## tetragonal Sr₂Cu₆As₅ [I4/mmm, tetragonal]
r2SCAN meta-GGA results
volume: 17.8 Å³ per atom

## W5Ge3 [I4/mcm]
r2SCAN meta-GGA results
volume: 15.1 Å³ per atom

## anti-Th3P4-type Tb₄Bi₃
r2SCAN+rVV10 results
volume: 29.3 Å³ per atom

## GeSb2Se4 [R3m]
r2SCAN+rVV10 results
volume: 26.0 Å³ per atom

## orthorhombic La₂GeP [Cmcm, orthorhombic]
r2SCAN meta-GGA results
volume: 27.8 Å³ per atom

## NaMg4P3 [R-3m]
r2SCAN+rVV10 results
volume: 21.2 Å³ per atom

## hexagonal ScFe₆Ge₆ [P6/mmm, hexagonal]
r2SCAN meta-GGA results
volume: 13.8 Å³ per atom
measured: volume 13.66 Å³/atom (diffraction)

## cubic Gd₃CuO₆ [Ia3̄, cubic]
r2SCAN+U results
volume: 14.3 Å³ per atom

## Y4MgS7 [Cm]
r2SCAN+rVV10 results
volume: 21.9 Å³ per atom

## Y3NiSn3 [C2/m]
r2SCAN+rVV10 results
volume: 24.2 Å³ per atom

## orthorhombic InAsSe [Pnma, orthorhombic]
optB86b-vdW results
volume: 26.7 Å³ per atom

## monoclinic BaBiAs₂ [C2/m, monoclinic]
r2SCAN+rVV10 results
volume: 30.5 Å³ per atom